Calculated properties

* tetragonal germanium(IV) oxide, no spin: r²SCAN volume 9.3 Å³ per atom [measured: GeO2 (P42/mnm): volume = 9.26 Å³/atom (diffraction)]
* cubic ytterbium(II) telluride in Fm-3m: GGA-PBE density 7.98 g/cm³, energy above competing phases -358 meV/atom, cohesive energy 3.59 eV/atom, states at Fermi level 0.44 per eV per atom
* Mg3PoS2 in Cmc21: r²SCAN density 3.60 g/cm³, energy above competing phases 46 meV/atom, cohesive energy 3.53 eV/atom
* wurtzite magnesium selenide: HSEsol energy of formation -1.41 eV per atom [measured: MgSe (phase not stated): formation enthalpy = -272.9 kJ/mol]
* NiMn(CN)4 in Immm: r²SCAN volume 15.6 Å³ per atom
* Mn2FeO4Br in P4/nmm: GGA-PBE largest atomic moment 3.05 μB, magnetisation 0.43 T, lead of parallel spins over the best other order -104 meV per magnetic atom
* RbPCl6 in R-3m: diffusion Monte Carlo on cohesion (with LDA's fixed nodes, against r2SCAN+rVV10) correction by diffusion Monte Carlo to the cohesive energy -0.11 eV per atom
* orthorhombic TlGaSnSe4 in I222: r²SCAN volume 31.2 Å³ per atom